Calculations on Pd3 W1 in I4/mmm, tetragonal (-1% uniaxial deformation along [110]) with r2SCAN yield a mean transverse strain of 0.309 %.

With PBEsol, we obtain for S2 Se1 Sr3 in P-3m1, trigonal an elastic constant C13 of 34.15 GPa, an elastic constant C33 of 83.07 GPa, an elastic constant C44 of 41.44 GPa, a Poisson's ratio (Hill average) of 0.234, a longitudinal speed of sound in a polycrystal of 4.807 km/s and a transverse speed of sound in a polycrystal of 2.833 km/s.

Calculations on Nb1 Te1 in P-6m2, hexagonal with vdW-DF-cx yield a volume of 21.3 Å³ per atom.

With LDA, we obtain for La1 Ni1 P2 Ru1 in I-4m2, tetragonal a density of states within about 0.2 eV of the Fermi level of 0.813 states/eV per atom.

With r2SCAN+D3(BJ), we obtain for paraguanajuatite (Bi2Se3) (-4.5% uniaxial deformation along [0001]) a mean transverse strain of 1.009 %.

With HSE12+SOC, we obtain for Bi2 O1 S2 in P4/nmm, tetragonal (sheared by +2.25% between the [001] and [100] axes) a theoretical band gap of 0.70 eV. Experiment gives unstrained Bi2 O1 S2 (tetragonal layered, CeOBiS2 type, P4/nmm) a band gap of 0.99 eV (powder, diffuse reflectance).

With HSE06, we obtain for MoRu3 in P63/mmc a volume of 13.7 Å³ per atom.

With SCAN, we obtain for TiIrRuAl6 in P4mm a density of states within about 0.2 eV of the Fermi level of 0.435 states/eV per atom.

With r2SCAN, we obtain for Li2 N2 Sn1 in P-3m1, trigonal a lattice constant a of 3.257 Å, a lattice constant c of 5.437 Å, a density of 5.341 g/cm³, a mean distance to the nearest neighbour of 2.095 Å and a mean distance from Sn to its 6 nearest neighbours of 2.245 Å.

Calculations on In3GaP2Sb2 in C2 (+1% biaxial strain in the (100) plane) with PBEsol yield an energy relative to the unstrained cell of 1.330 meV/atom and a mean in-plane stress, positive in tension of 0.746 GPa.

With PET-MAD-S 1.6 (machine-learned potential), we obtain for Nb3W in Fm-3m a shear modulus (Hill average) of 28.82 GPa, a Young's modulus (Hill average) of 80.89 GPa, an elastic constant C11 of 176.1 GPa, an elastic constant C12 of 121.3 GPa, an elastic constant C44 of 29.83 GPa and a Poisson's ratio (Hill average) of 0.403.

Calculations on SrRh2B2 in Fddd with LAK yield a density of states within about 0.2 eV of the Fermi level of 0.179 states/eV per atom.

With PBEsol, we obtain for Cu1 Ga3 Y2 in Cm, monoclinic a volume of 18.9 Å³ per atom.

With r2SCAN, we obtain for NaAg2BiBr3Cl3 in P1 a formation energy of -1.06 eV per atom.

Calculations on Ba1 Ca1 Fe1 Se6 Sr1 in F-43m, cubic with vdW-DF-cx (remark: doubtful: it includes the strain energy of another functional's geometry) yield a formation energy of -1.17 eV per atom.

Calculations on NiSn in P63/mmc (+1.5% uniaxial strain along [0001], other dimensions held) with PET-MAD-S 1.6 (machine-learned potential) yield a lowest optical phonon at the zone centre (negative if imaginary) of 131.4 cm⁻¹.